First-principles data

M05-2X gives GaAl3PAs3 (#38) (under biaxial strain of +3% in the (001) plane) a calculated direct band gap of 3.716 eV. M06-SX gives Ga2Al3N5 (#44) (15 GPa) a calculated direct band gap of 4.987 eV. In the lab, Ga2Al3N5 (alloy, P63mc) shows a band gap of 5.0 eV (film, 10 K, band-edge photoluminescence peak). DFT (PBEsol) predicts that Ru4GeSi3 (#146) (2 GPa) has a calculated direct band gap of 0.292 eV. DFT (LDA) gives delafossite silver aluminium oxide (#166) ((0001) biaxial strain, ε_∥ = +1%, ε_⊥ = 0) a calculated direct band gap of 2.775 eV. hybrid DFT (HSE06) predicts that CsBaCO3F (#187) has a calculated direct band gap of 5.921 eV. PBEsol+U predicts that TaBiV2O10 (#38) has a calculated direct band gap of 1.137 eV. MS-PBEl predicts that Si (elemental silicon) (#55) has a calculated direct band gap of 1.423 eV. As measured, Si (phase not stated) has a smallest direct gap of 3.4 eV (4.2 K, at Γ point). DFT (r2SCAN) gives BaCa3CdTe5 (#8) a calculated direct band gap of 1.944 eV. hybrid DFT (HSE06) gives CsK2BiF6 (#146) (6 GPa) a calculated direct band gap of 6.293 eV. hybrid DFT (HSE06) predicts that Pb4GeTe5 (#71) has a calculated direct band gap of 0.942 eV. AM05 gives ScGaAl2N4 (#111) (-1.5% [001] uniaxial strain) a calculated direct band gap of 3.393 eV. vdW-DF-cx predicts that iridarsenite (iridium diarsenide) has a calculated direct band gap of 0.987 eV.